DFT results

[DD-r2SCANH with spin-orbit coupling] Li2Al2W3TeO16 [Cmm2]: theoretical band-gap energy = 3.79 eV
[DFT (PBEsol)] ScW3B4 [Amm2], (100) face: work function Φ = 2.86 eV
[DFT (r2SCAN)] Ni8Cu6Zn [P-3m1]: bulk modulus B = 187 GPa
[DFT (r2SCAN)] La4O4(O2)3 [C2/m]: bulk modulus B = 61 GPa
[DFT (r2SCAN)] Cs3BiS3 [P2_13], (100) face: surface energy per unit area = 0.18 J/m2
[DFT (r2SCAN)] Hf5Nb13Sn8C12 [P2/m], no spin: heat of formation = -0.58 eV atom⁻¹
[DFT (r2SCAN)] LaB2C2 [P4/mbm]: modulus of rigidity (G) = 120 GPa, elastic modulus = 292 GPa
[DFT (r2SCAN)] Tm2ZrN3 [P-3m1] (remark: 4f moments left out): magnetization M = 0.00 μ_B/atom
[r2SCAN+rVV10] LaCdAsSe [P3m1]: bulk modulus B = 59 GPa
[optB86b-vdW] CuSb16F47 [P1], no spin: average volume per atom = 16.1 Å3/atom
[DFT (r2SCAN)] Mg2PtSi [P63/mmc]: average volume per atom = 16.9 Å3/atom; vs measured: volume = 16.73 Å³/atom (diffraction)
[DFT (r2SCAN)] ZrW2O6 [P2_1/c]: modulus of rigidity (G) = 120 GPa, elastic modulus = 314 GPa
[hybrid DFT (HSE06)] SrTiSiO5 [P2_12_12_1]: theoretical minimum vertical gap between the valence and conduction bands = 4.74 eV, theoretical density = 3.84 g cm⁻³
[DFT (r2SCAN)] Cu3Sn4 [C2/m]: theoretical band-gap energy = 0.00 eV
[DFT (r2SCAN)] Mg3InTi12N12S6 [P-31m]: average volume per atom = 12.7 Å3/atom
[r2SCAN+rVV10] TaMoTe3I [Pmna]: theoretical density = 8.14 g cm⁻³, formation energy ΔEcp relative to the most competing phases = 61 meV per atom, E_coh = 4.23 eV atom⁻¹
[DFT (r2SCAN)] NdInO3 [R3c]: heat of formation = -2.71 eV atom⁻¹
[DFT (r2SCAN)] Mg10Ni3Pt27 [I4/m]: theoretical band-gap energy = 0.00 eV
[r2SCAN+rVV10] Na2BaPb2TeSe3 [R3m]: bulk modulus B = 39 GPa
[DFT (PBEsol)] Hf3Sn [P6_3/mmc], (10-10) face: work function Φ = 4.12 eV
[HSEsol] Mg5Cd24GeSe30 [C2]: magnetization M = 0.00 μ_B/atom
[DFT (r2SCAN)] TaGe [P2_13]: modulus of rigidity (G) = 99 GPa, elastic modulus = 252 GPa
[r2SCAN+rVV10] HgCd(SH)SCl [P2_1/m], (001) face: semi-local DFT ionization potential (IP) = 5.87 eV, EA (semi-local DFT) = 4.33 eV
[DFT (r2SCAN)] calcium ferrite-type CaAl2O4: hydrogenic donor binding energy = 184.04 meV, orbit radius of a donor electron in the hydrogenic model = 3.6 angstrom, ε_static (point-charge screening) = 11.2